Calculated properties

Q: What does GGA-PBEsol give for AgAlPt3O8 (silver aluminum platinum oxide) (R3m, #160)?
A: The mass per unit volume is 9.249 g/cm³, the ⟨d<sub>NN</sub>⟩ is 1.997 Å, the unit cell dimension a is 6.104 Å, the c is 14.16 Å and the average distance from the Al site to its 6 nearest neighbors is 2.056 Å.

Q: What does GGA-PBEsol give for GeSi<sub>5</sub>C<sub>6</sub> (P3m1)?
A: The calculated band gap is 1.7 eV.

Task: estimate the GW (G0W0 from PBE) result for cubic perovskite CsCaF<sub>3</sub> (under biaxial strain of +2% in the (001) plane).
Answer: calculated minimum direct band gap 10.37 eV

Q: What does r²SCAN+D3(BJ)-ATM give for NbSiO<sub>4</sub> (Cmmm)?
A: The cell volume per atom is 10 A^3/atom.

Q: What does LDA give for BaCaTi2O6 (P4/mmm)?
A: The calculated band gap is 1.8 eV.

Q: What does GGA-PBE give for InGaScAlO<sub>6</sub> (Cm) (under biaxial strain of +2.4% in the (001) plane)?
A: The electron effective mass m* is 0.34 m_e.

Task: estimate the rVV10 result for ZnPbO<sub>2</sub> (P4mm).
Answer: cell volume per atom 16 A^3/atom

Experimentally, ZrCl (R-3m) has a volume of 22.37 Å³/atom (diffraction).
Task: estimate the PBE+D3(BJ) result for ZrCl (R-3m).
Answer: cell volume per atom 22 A^3/atom

Q: What does PET-OMAD-S (machine-learned potential) give for TiSn<sub>3</sub>S<sub>4</sub>Se<sub>4</sub> (Cm) ([100] axis strained by +3%, remaining dimensions unchanged)?
A: The elastic strain energy is 4.757 meV atom⁻¹ and the stress along the uniaxial loading direction (positive for tension) is 2.073 GPa.

Task: estimate the r²SCAN result for CsLuHf<sub>2</sub>O<sub>6</sub> (Amm2) (P = 1.5 GPa).
Answer: calculated band gap 4.6 eV

Task: estimate the SevenNet-0 (machine-learned potential) result for PtNi<sub>3</sub>Al<sub>4</sub> (P4/mmm) (uniaxially strained by -4.5% along [110]).
Answer: elastic strain energy 8.753 meV atom⁻¹ and stress along the uniaxial loading direction (positive for tension) -4.978 GPa

Task: estimate the LDA result for a free-standing 2D crystal of GeSb<sub>2</sub>Te<sub>4</sub> (remark: doubtful).
Answer: electron affinity (EA) 5.1 eV

Q: What does GW (G0W0 from LDA) give for cubic SrZrO<sub>3</sub>?
A: The calculated band gap is 5.1 eV.

Task: estimate the GGA-PBEsol result for Hf4CN2 (Cmme) (+1.6% biaxial strain in the (001) plane, other dimensions held).
Answer: density of states N(E) averaged over approximately E<sub>F</sub> ± 0.4 eV 0.468 states/eV per atom, elastic strain energy 10.79 meV atom⁻¹ and mean in-plane stress σ<sub>∥</sub> (positive = tensile) 7.973 GPa

In experiments on HfSiO4 (amorphous), the band gap is 6.0 eV.
Task: estimate the r²SCAN result for HfSiO<sub>4</sub> (F-43m).
Answer: calculated band gap 5.4 eV

Experiment gives SrTiO3 (Pm-3m) an electron mass of 1.5 mₑ (a cyclotron mass, at a low temperature, by quantum oscillations, on electron-doped single crystals).
Q: What does GGA-PBE give for cubic SrTiO3 (Pm-3m) (-2.4% uniaxial strain along [110])?
A: The electron effective mass m* is 0.57 m_e.

In the lab, unstrained Al2O3 (θ, C2/m) shows a band gap of 7.4 eV.
Task: estimate the HSE06@PBE result for theta-Al<sub>2</sub>O<sub>3</sub> (uniaxially strained by -2% along [001]).
Answer: calculated band gap 6.6 eV

Q: What does PET-OMat-S (machine-learned potential) give for ZrTaSiGe (Pmm2)?
A: The wavenumber of the lowest-lying optical phonon at the Brillouin zone centre (negative if imaginary) is 54.94 cm-1.

When MgTe (P63mc) is measured, the volume is 33.00 Å³/atom (diffraction).
Task: estimate the GGA-PBE result for wurtzite MgTe (P63mc).
Answer: cell volume per atom 34 A^3/atom

Task: estimate the vdW-DF-C09 result for ZrCoH<sub>3</sub> (Cmcm) (treated as non-magnetic).
Answer: density of states N(E) averaged over approximately E<sub>F</sub> ± 0.2 eV 0.507 states/eV per atom and energy relative to the ferromagnetically initialized state 0.01 meV per Co atom

Q: What does TASK give for Ge2Si3 (C2/m) (+2% biaxial strain in the (001) plane)?
A: The calculated minimum direct band gap is 1.337 eV.

Q: What does GGA-PBEsol give for cubic LaAlO<sub>3</sub> (uniaxially strained by -1.5% along [111])?
A: The elastic strain energy is 3.080 meV atom⁻¹ and the stress along the uniaxial loading direction (positive for tension) is -5.846 GPa.

Task: estimate the PBE0 result for ordered Al<sub>0.5</sub>InGa<sub>0.5</sub>O<sub>3</sub> (R3).
Answer: calculated minimum direct band gap 4.319 eV

Q: What does GGA-PBE give for CoIrNi<sub>2</sub>Ge<sub>4</sub> (Pm) (remark: doubtful: it includes the strain energy of another functional's geometry)?
A: The formation energy from the elements is -0.3 eV atom⁻¹.